When tetragonal WBeZn<sub>2</sub>N<sub>4</sub> in I-4, no. 82 is calculated with HSE06, the calculated E<sub>g</sub> (direct) is 3.94 eV and the calculated band gap including spin-orbit coupling is 3.56 eV.
When monoclinic SnGa<sub>2</sub>Fe in C2/m, no. 12 is calculated with r2SCAN, the largest local moment is 2.79 μB, the magnetisation μ<sub>0M</sub> is 0.36 T and the modulus of the electron spin polarization P(E<sub>F</sub>) is 9 %.
We ran r2SCAN on the (22-1) face of monoclinic VOsNa<sub>2</sub>O<sub>6</sub> in C2/m, no. 12 and found that its surface energy per unit area is 0.81 J/m².
When triclinic AgInO<sub>5</sub>As in P-1, no. 2 is calculated with r²SCAN+rVV10, the E<sub>form</sub> is -1.26 eV/atom.
When triclinic Ga<sub>2</sub>C in P-1, no. 2 is calculated with r2SCAN, the volumetric mass density is 4.97 g/cc, the energy above the convex hull of competing phases is 57 meV/atom, the cohesion energy is 4.37 eV/atom and the electronic density of states at the Fermi level N(E<sub>F</sub>) is 0.15 per eV per atom.
Measurements on Ni4B3 (C2/c) find a volume of 8.52 Å³/atom (diffraction). We ran r2SCAN on monoclinic Ni<sub>4</sub>B<sub>3</sub> and found that its V/N is 8.3 Å³/atom.
When cubic Al<sub>3</sub>Mn in Pm-3m, no. 221 is calculated with r2SCAN, the magnetisation μ₀M with spins free to rotate is 0.41 T and the stabilization energy of the lowest collinear or noncollinear state relative to the ferromagnet is 90 meV per magnetic atom.
We ran r2SCAN on monoclinic Ni<sub>3</sub>Cr<sub>3</sub>V in P2<sub>1</sub>/m, no. 11 (ISPIN = 1) and found that its E<sub>form</sub> is 0.06 eV/atom.
We ran r2SCAN on rhombohedral Co<sub>5</sub>Mn<sub>2</sub>Ca in R3m, no. 160 (remark: the magnetic order is undecided) and found that its total magnetic moment per atom is 0.00 Bohr magnetons per atom.
We ran r2SCAN on tetragonal Co<sub>9</sub>Ge<sub>4</sub>B<sub>2</sub> in I-42m, no. 121 and found that its E<sub>form</sub> is -0.11 eV/atom.
When monoclinic MoLa<sub>2</sub>O<sub>6</sub> in P2<sub>1</sub>/c, no. 14 is calculated with r2SCAN, the volumetric mass density is 6.83 g/cc, the energy above the convex hull of competing phases is 102 meV/atom and the cohesion energy is 6.47 eV/atom.
We ran r²SCAN+U on rhombohedral Nb<sub>2</sub>MnNa<sub>2</sub>O<sub>5</sub> in R3m, no. 160 and found that its magnetisation μ₀M with spins free to rotate is 0.00 T and its net moment per magnetic atom from an unconstrained noncollinear calculation is 0.00 μB.
We ran r2SCAN on BaLaNiRuO6 in R3 and found that its energy gain of the lowest magnetic state found (collinear or noncollinear) over the trial's own order is 0.0 meV per magnetic atom, its energy lowering due to spin noncollinearity with the structure frozen is 0.0 meV per magnetic atom, its noncollinear stabilization energy relative to the most stable collinear configuration is 0.0 meV per magnetic atom, its energy gain of noncoplanar order over the lowest coplanar or collinear state is 0.0 meV per magnetic atom, its stabilization energy of the lowest collinear or noncollinear state relative to the ferromagnet is 29 meV per magnetic atom and its magnetisation μ₀M with spins free to rotate is 0.00 T.
We ran r²SCAN+U on monoclinic Fe<sub>3</sub>LaSrO<sub>7</sub> in P2<sub>1</sub>, no. 4 and found that its calculated bandgap energy is 3.14 eV.
When the (112) face of orthorhombic NbRuCa<sub>2</sub>O<sub>7</sub> in Ima2, no. 46 is calculated with r2SCAN, the surface energy per unit area is 1.11 J/m².
When monoclinic VLa<sub>2</sub>Te<sub>4</sub> in C2/m, no. 12 is calculated with r²SCAN+rVV10, the E<sub>form</sub> is -1.49 eV/atom.
We ran r2SCAN on cubic Al<sub>15</sub>Fe<sub>32</sub>V<sub>16</sub>Si in Im-3m, no. 229 and found that its shear modulus μ is 164 GPa and its modulus of elasticity is 401 GPa.
As measured, LiCl (NaCl structure, Fm-3m) has a bulk modulus of 29.7 GPa (298 K, adiabatic). We ran r2SCAN on wurtzite LiCl and found that its incompressibility is 26 GPa.
When Mn3AlAs3 in C2221 is calculated with r²SCAN+rVV10, the E<sub>form</sub> is -0.43 eV/atom.
When monoclinic U<sub>3</sub>N<sub>5</sub> in P2<sub>1</sub>/c, no. 14 is calculated with r2SCAN, the calculated E<sub>g</sub> (direct) is 0.23 eV.
We ran r2SCAN on monoclinic Ag<sub>2</sub>WMg in P2/m, no. 10 and found that its volumetric mass density is 10.29 g/cc, its energy above the convex hull of competing phases is 61 meV/atom, its cohesion energy is 3.91 eV/atom and its electronic density of states at the Fermi level N(E<sub>F</sub>) is 0.31 per eV per atom.
We ran r²SCAN+U on orthorhombic Cr<sub>5</sub>Sc<sub>5</sub>HgF<sub>30</sub> in Amm2, no. 38 and found that its E<sub>form</sub> is -3.53 eV/atom.
We ran DFT (HSE06) on monoclinic MnCdCu<sub>3</sub>SbO<sub>6</sub> in C2, no. 5 (start: HSE06) and found that its HSE06 generalized Kohn–Sham gap underlying the G₀W₀ calculation is 1.82 eV.
We ran r²SCAN+rVV10 on orthorhombic Cu<sub>3</sub>TiP<sub>2</sub> in Pmc2<sub>1</sub>, no. 26 and found that its E<sub>form</sub> is -0.43 eV/atom.
When Li2Pb2S3 in C2/m is calculated with AMSET (on r²SCAN's bands), the electron mobility μ<sub>n</sub> in the solar cell is 50.3 cm²/Vs and the hole mobility μ<sub>p</sub> in the solar cell is 15.8 cm²/Vs.
When Mn₃MoNbP₅ in P6₃mc is calculated with r²SCAN+rVV10 (remark: the magnetic order is undecided), the largest local moment is 2.97 μB, the magnetisation μ<sub>0M</sub> is 0.22 T, the modulus of the electron spin polarization P(E<sub>F</sub>) is 12 % and the energetic preference for ferromagnetism over the lowest-lying alternative ordering is -12 meV per magnetic atom.
We ran r²SCAN+rVV10 on SrCuAsF7 in Pc and found that its total magnetic moment per atom is 0.00 Bohr magnetons per atom.
When monoclinic SnNi<sub>2</sub>O<sub>5</sub> in P2/c, no. 13 is calculated with r²SCAN+U+rVV10, the calculated E<sub>g</sub> (direct) is 0.55 eV.
We ran r2SCAN on monoclinic Os<sub>3</sub>MnLi in C2/m, no. 12 and found that its largest local moment is 3.76 μB and its energetic preference for ferromagnetism over the lowest-lying alternative ordering is -210 meV per magnetic atom.
When triclinic TaSrSO<sub>7</sub> in P-1, no. 2 is calculated with r2SCAN, the V/N is 13.7 Å³/atom.
When tetragonal SnInCr<sub>2</sub>Ti<sub>4</sub> in P-4m2, no. 115 is calculated with r2SCAN, the total magnetic moment per atom is 0.11 Bohr magnetons per atom.
When monoclinic Tc<sub>3</sub>SnCu<sub>3</sub>CaO<sub>12</sub> in P2<sub>1</sub>/m, no. 11 is calculated with r²SCAN+U, the E<sub>form</sub> is -1.70 eV/atom.